First-principles data

| formula | symmetry | system | functional | remark | result | experiment |
|---|---|---|---|---|---|---|
| α-sodium alanate | - | - | r2SCAN+rVV10 | - | V/N 11.1 A^3/atom | volume 11.92 Å³/atom (diffraction) |
| tantalum niobium selenide (TaNb₃Se₂) | C2/m | (001) facet | r²SCAN | on (001), next to Nb | ΔE‡_diss from H₂(g) (r²SCAN) 0.27 eV; kinetic barrier to dissociation of surface-bound H₂ with the r2SCAN meta-GGA 0.61 eV; r2SCAN transition-state energy for H₂ dissociation 0.27 eV; final-state energy for H₂ dissociation onto adjacent sites (r2SCAN) 0.20 eV | - |
| Rb2Cd5As4 | Cmcm | - | r²SCAN | - | V/N 27.3 A^3/atom | volume 26.81 Å³/atom (200 K, diffraction) |
| barium copper hafnium sulfide (Ba₂Cu₂HfS₅) | C2/m | - | r²SCAN | - | magnetic moment 0.00 μ_B/atom | - |
| calcium silver germanide (CaAgGe) | P6̄2m | (213̄0) facet | r²SCAN | - | surface energy 0.94 J m-2 | - |
| indium tin telluride (In₂SnTe) | I4̄2d | - | r²SCAN | - | shear elastic modulus 17 GPa; modulus of elasticity in tension 44 GPa | - |
| RbLaW₂O₈ (rubidium lanthanum tungstate) | C2/m | - | r2SCAN+rVV10 | - | electron DOS mass 9.28 mₑ; hole density-of-states effective mass 7.22 mₑ; closest approach in energy of the next band to the lowest conduction band in the vicinity of the CBM 0.00 eV; lightest principal electron mass 4.99 mₑ; largest principal value of the conduction-band effective mass tensor 10.07 mₑ; splitting between the spin-up and spin-down conduction band minima 0.00 eV | - |
| Fe-Co-Ga compound Fe₈Co₂Ga | C2/m | - | r²SCAN | - | largest atomic magnetic moment 2.84 Bohr magnetons; saturation magnetization 2.24 T; abs(P(E_F)) 32 %; ferromagnetic stabilization energy relative to the lowest competing magnetic order 78 meV per magnetic atom | - |
| hcp Sc | P63/mmc | (11-20) surface | r²SCAN | - | surface energy 1.34 J m-2 | - |
| monoclinic lanthanum dititanate | - | Cl at an interstitial site | r2SCAN, against HSE06's band edges | - | E_C − E_D 2.42 eV; acceptor transition level relative to the valence band maximum 2.06 eV; deepest defect level measured from the nearest band edge 2.06 eV | - |
| indium aluminum telluride (InAlTe₂) | I4/mcm | - | r2SCAN+rVV10 | - | ρ_calc 5.44 g cm⁻³; energy relative to competing phases -10 meV atom⁻¹; cohesive energy E_c 3.30 eV/atom | - |
| Ti-Nb-Tc compound TiNbTc₂ | Fm3̄m | (311) facet | r2SCAN+rVV10 | - | surface energy 3.52 J m-2 | - |
| manganese vanadium oxide (MnVO₄) | C2/c | (010) facet, on: anion | r2SCAN+U | - | H adsorption energy at an anion site -0.84 eV | - |
| Sc₂ZnO₄ spinel | - | - | HSE | - | calculated band gap 4.90 eV | - |
| potassium platinum germanide (KPt₄Ge₂) | P4₂/mnm | - | r2SCAN+rVV10 | - | bulk modulus B 156 GPa | - |
| calcium cadmium beryllium oxide (CaCd₁₅Be₈O₂₄) | P1 | - | r2SCANh | - | formation enthalpy -1.83 eV/atom | - |
| LiPdAl2 | Fm-3m | (331) surface | GGA-PBEsol | - | work function φ 3.75 eV | - |
| cesium erbium zinc telluride (CsErZnTe₃) | Cmcm | - | r2SCAN+rVV10 | - | elongation of the Wulff polyhedron 1.09; Wulff shape flatness 1.463; percentage area of the main crystallographic form in the equilibrium habit 34 %; mean specific surface energy of the Wulff polyhedron 0.38 J m-2; formation energy of a 5 nm nanoparticle -1.179 eV/atom; sphericity Ψ of the equilibrium particle shape 0.89 | - |
| lanthanum bismuth copper sulfide (La₂BiCuS₅) | Pnma | - | the study of doping limits (r2SCAN, against HSE06's band edges) | - | n-type doping limit below the conduction band minimum 0.66 eV; p-type doping limit above the VBM -0.18 eV; max(n-type doping limit below CBM, p-type doping limit above VBM) 0.66 eV | - |
| Ga₂Ag₂Te₃Se | C2 | - | DD-RSH-CAM with spin-orbit coupling | - | calculated band gap 1.39 eV | - |
| Hf-Mn-Fe compound Hf₃MnFe₈ | P3m1 | (202̄1) facet | r²SCAN | - | surface energy 2.50 J m-2 | - |
| Fe3Pd8 | I4/mmm | - | r²SCAN | - | V/N 14.3 A^3/atom | - |
| lanthanum magnesium oxide (La₃MgO) | Pm3̄m | (111) facet | r²SCAN | - | work function φ 3.17 eV | - |
| Hf-Al compound Hf₆Al₇ | R3̄m | (0001) facet | r²SCAN | on the Hf side of (0001), with the saddle 0.23 eV below the gas | ΔE‡_diss from H₂(g) (r²SCAN) 0 eV | - |
| Zr5Sb4 | P63/mcm | (0001) surface, slab: large | r²SCAN | - | r²SCAN adsorption energy of H -0.96 eV | - |
| Mo2OsB2 | Pnnm | (221) surface | r²SCAN | - | work function φ 4.91 eV | - |
| Be₂PN₃ | Cmc2₁ | (010) facet | r²SCAN | - | surface energy 1.95 J m-2 | - |
| niobium sulfide (Nb₅S₂) | I4/mmm | - | r2SCAN+rVV10 | - | bulk modulus B 111 GPa | - |
| chromium boride (Cr₂B₃) | Cmcm | - | GGA-PBEsol | - | formation enthalpy -0.48 eV/atom | - |
| Mg4HfN4 | Cmcm | - | r²SCAN | - | formation enthalpy -1.14 eV/atom | - |
| VCu₁₂As₃S₁₆ | R3c | - | an optimally tuned hybrid (PBE-based) | - | SR exact-exchange weight from optimal tuning 24.4 %; position variance ⟨r²⟩ − ⟨r⟩² of the tuning Wannier function 0.75 Å² | - |
| Ba3Ta2S7 | I4/mmm | - | r²SCAN | - | bulk modulus B 77 GPa | - |